Calculated properties

trigonal ordered Sn0.5Si0.5S2 (P3m1); r²SCAN; electron effective mass m* 0.45 mₑ
monoclinic silver tellurite (Ag2TeO3) (C2/m), -1% uniaxial deformation along [100]; GGA-PBEsol; atomic volume 18.3 Å^3/atom; vs lab value: unstrained Ag2TeO3 (P21/c): volume 15.13 Å³/atom (diffraction)
orthorhombic gold(I) sulfate (Au2SO4) (Fddd); PBE+D3(BJ); VRH shear modulus G 10.62 GPa; VRH Young's modulus 29.42 GPa; VRH Poisson's ratio 0.385
orthorhombic Fe2CuNi5 (Pmmm); GGA-PBE; lattice constant a 3.507 angstrom; b-axis lattice constant 3.580 angstrom; unit-cell edge length c 7.184 angstrom; density 8.627 g/cm3; mean nearest-neighbour distance 2.493 angstrom; shortest Cu nearest-neighbour distance 2.506 angstrom
monoclinic SiHfCN (Cm); r²SCAN; theoretical VBM–CBM gap 0.00 eV
orthorhombic lead titanate (PbTiO3) (Amm2); r2SCAN+rVV10; theoretical VBM–CBM gap 2.52 eV
hexagonal Na2OsSe4 (P-62m); GGA-PBE; N(E) within ~0.4 eV of E_F 0.648 states/eV per atom
trigonal ordered Hf1.5Ti0.5NbN3 (P-3m1), -0.75% (0001) biaxial strain; r²SCAN; N(E) within ~0.4 eV of E_F 0.353 states/eV per atom; elastic strain energy 2.000 meV/atom; half-trace of the in-plane stress tensor (compression negative) -3.852 GPa
Sn4GeSi7 (Pm), -1% biaxial strain in the (001) plane; GGA-PBEsol; elastic strain energy 2.592 meV/atom; half-trace of the in-plane stress tensor (compression negative) -1.643 GPa
hexagonal CoRhAs (P-62m), at a pressure of 6 GPa; DFT-LDA; net magnetization 0.34 μB per atom
InB2N2P (P3m1); r²SCAN; atomic volume 11.1 Å^3/atom
monoclinic YScIn2N4 (Cm); vdW-DF-cx; electron effective mass m* 0.15 mₑ
Mn2SeTe (C222), +2% uniaxial strain along [001]; GGA-PBE; highest spin moment of any atom 3.906 μ_B
tetragonal ordered LiFeP0.5As0.5 (P4mm), AFM, alternating (100) planes; GGA-PBE; density 4.588 g/cm3; mean nearest-neighbour distance 2.382 angstrom
tetragonal AgInFe2Te4 (I-42m), +1.5% (001) biaxial strain; MACE-MPA-0 (machine-learned potential); atomic volume 31.6 Å^3/atom
RuCoPtSi6 (Imm2); GGA-PBEsol; atomic volume 14.2 Å^3/atom
monoclinic ordered Ga2S1.5Se1.5 (P2/m); revPBE+D3(BJ); theoretical VBM–CBM gap 0.00 eV
GeSi2N4 (R3m); DFT-LDA; atomic volume 8.7 Å^3/atom
hexagonal ordered W0.5Mo0.5N (P-6m2), -1% (0001) biaxial strain; PET-MAD-S 1.6 (machine-learned potential); atomic volume 10.0 Å^3/atom
rhombohedral lanthanum scandate (LaScO3) (R-3c); HSE; theoretical minimum direct energy gap 5.778 eV; vs lab value: LaScO3 (Pnma): band gap 6.0 eV (onset of optical conductivity)
rhombohedral AuAlC2O6 (R-3); MACE-MPA-0 (machine-learned potential) (remark: doubtful: it relaxed to a cell whose proportions differ from the given one's by over 8%); C11 196.6 GPa; C12 87.21 GPa; C13 72.17 GPa; C33 82.78 GPa; C44 -8.32 GPa
orthorhombic ordered Sn0.25Si0.25Ge0.5 (Pmm2); MACE-MPA-0 (machine-learned potential); bulk modulus 63 GPa
CdFe2O4 (I41/amd), -2% biaxial strain in the (001) plane; MACE-MPA-0 (machine-learned potential); atomic volume 12.2 Å^3/atom
tetragonal Ba2TiRuO6 (P4/mmm), -1.5% (001) biaxial strain; GGA-PBEsol (remark: doubtful); net magnetization 0.00 μB per atom
hexagonal ordered Ta0.5Nb0.5N (P-6), -1.5% uniaxial deformation along [0001]; GGA-PBEsol; N(E) within ~0.4 eV of E_F 0.127 states/eV per atom
rhombohedral FeNiSi2O6 (R-3), -1% (0001) biaxial strain; GGA-PBE; lattice constant a 4.995 angstrom; unit-cell edge length c 14.94 angstrom; density 4.117 g/cm3; mean nearest-neighbour distance 1.699 angstrom; shortest Ni nearest-neighbour distance 2.102 angstrom; d_max from Ni to its first coordination shell 2.102 angstrom
Mn2PCl (Cm), +2.4% biaxial strain in the (001) plane; GGA-PBEsol; lattice constant a 5.227 angstrom; b-axis lattice constant 3.028 angstrom; unit-cell edge length c 7.599 angstrom; density 4.868 g/cm3; mean nearest-neighbour distance 2.248 angstrom; shortest P nearest-neighbour distance 2.204 angstrom
α-silicon nitride (P31c), -2.25% (0001) biaxial strain; DFT-LDA; electron effective mass m* 0.71 mₑ; vs lab value: Si3N4 (amorphous): electron mass 0.5 m_e (film, approximate value)
CdCl2-type magnesium chloride; PBE+D3(BJ) (remark: doubtful); unit-cell edge length c 17.60 angstrom; vs lab value: a = 3.632, c = 17.795 Å
monoclinic ordered SbP0.5As1.5Ga (Pm); GGA-PBEsol; bulk modulus 35 GPa
Zn2SeTe (P3m1), -2.4% uniaxial strain along [0001]; HSE06@PBE; theoretical minimum direct energy gap 1.426 eV; vs lab value: unstrained ZnSe0.5Te0.5 (alloy, F-43m): band gap 2.12 eV
hexagonal ordered Si0.5Ge0.5 (P-6m2), uniaxially strained by +1.6% along [11-20], zero transverse strain; PET-OMat-S (machine-learned potential) (remark: without LO-TO splitting); highest Γ-point phonon frequency 466 1/cm; vs lab value: Si0.5Ge0.5 (diamond-type random alloy, Fd-3m): highest zone-centre phonon 490 cm⁻¹ (film, 300 K, Raman scattering)